DFT results

formula & space group & theory & result & experiment \\
\hline
TaZrN2 & P-6m2 & PET-MAD-S 1.6 (machine-learned potential) & single-crystal elastic constant C44 175.9 GPa; Poisson's ratio (Hill) 0.189; longitudinal wave velocity of the polycrystalline aggregate 6.568 km s⁻¹; polycrystalline shear wave velocity 4.066 km s⁻¹; Debye temperature from elastic wave velocities 596.6 K & - \\
Co2NiGe6 & P-3m1 & SevenNet-0 (machine-learned potential) & single-crystal elastic constant C44 14.70 GPa & - \\
Sc & Fm-3m, No. 225 & GGA-PBEsol & single-crystal elastic constant C44 35.32 GPa; Poisson's ratio (Hill) 0.299; longitudinal wave velocity of the polycrystalline aggregate 5.258 km s⁻¹; polycrystalline shear wave velocity 2.815 km s⁻¹; Debye temperature from elastic wave velocities 326.4 K & Sc (P63/mmc): longitudinal speed of sound = 5.57 km/s (polycrystal, transducer transit time), transverse speed of sound = 3.07 km/s (polycrystal, transducer transit time); Sc (phase not stated): Debye temperature = 360 K (calorimetric, from low-temperature heat capacity); Sc (α, P63/mmc): Poisson's ratio = 0.279 \\
TaMoIr$_{2}$ & P4/mmm, No. 123 & MACE-MPA-0 (machine-learned potential) & single-crystal elastic constant C44 136.8 GPa; Poisson's ratio (Hill) 0.307; longitudinal wave velocity of the polycrystalline aggregate 5.251 km s⁻¹; polycrystalline shear wave velocity 2.772 km s⁻¹; Debye temperature from elastic wave velocities 370.1 K & - \\